Computed values

PBEsol+D3 gives SnGeSi2O8 (space group Cmm2) (+0.8% biaxial strain in the (100) plane) a theoretical Eg (direct) of 2.023 eV.

PBEsol predicts that a nanosheet of ordered FeS0.5Se0.5 (+3% uniaxial strain along the shortest lattice vector, other dimensions fixed) (remark: doubtful: the k-mesh, or the interpolation on it, may be too coarse) has a work function of 4.6 eV.

PBE gives Si2GeO6 (space group C2) (remark: doubtful) a minimum first-shell distance around Ge of 1.752 Å and a first-shell Ge bond distance (max.) of 1.754 Å.

HSE06 predicts that SrTiO3 (space group R3m) has a theoretical bandgap of 3.3 eV. Measurements on SrTiO3 (perovskite) find a band gap of 3.2 eV (indirect, approximate).

PBEsol predicts that YSb (space group Fm-3m) (keeping the YAs lattice) has an average nearest-neighbor distance ⟨dNN⟩ of 2.875 Å and an average distance from the Sb site to its 6 nearest neighbors of 2.875 Å.

HSE06@PBE gives CsAu (space group Pm-3m) a theoretical bandgap of 1.0 eV. As measured, CsAu (Pm-3m) has an optical gap of 2.6 eV (optical absorption).

rev-vdW-DF2 predicts that cinnabar (HgS) has a theoretical bandgap of 1.1 eV. As measured, it has a band gap of 2.0 eV (red form).

PBEsol gives InGa2Sb3 (space group I-4m2) (+2.4% biaxial strain in the (100) plane) (remark: without LO-TO splitting) a highest optical phonon frequency at Γ of 203 cm^-1.